Within DFT (r2SCAN), LuPtTe [P4/nmm] is found to have a magnetic moment of 0.00 μB/atom. MoSe2 doped with tantalum (10^20.6 cm⁻³) and oxygen (10^16.3 cm⁻³) and annealed at 675 °C following growth at 1100 °C in 10^−4 bar of hydrogen with anion share 0 was studied in r²SCAN (remark: in holes, at the solubility limit), where its common logarithm of the doping limit per cubic centimetre equals 20.98. Within DFT (r2SCAN), TiMgO2 [#194] is found to have a modulus of rigidity (G) of 169 GPa and a Young's modulus of 400 GPa. SmPd2Si2 [I4/mmm] was studied in DFT (r2SCAN), where its enthalpy of formation equals -0.98 eV per atom. wolframite-type NbScO4 [#13] was studied in DFT (r2SCAN), where its enthalpy of formation equals -3.37 eV per atom. AlAgO2 [#33] was studied in DFT (r2SCAN), where its enthalpy of formation equals -2.10 eV per atom. Within DFT-PBE, Cu(0.35% Zr) with Σ5(310) grain boundaries and 20 nm grain size is found to have a host-metal activation energy in the covered boundary of 1.36 eV and a segregation energy ΔE_seg of -1.80 eV. Within PBEsol ΔSCF, scaled to measurement, rhombohedral YOF [R-3m] is found to have an estimated position of the lowest-energy 4f–5d absorption of trivalent cerium of 3.43 eV.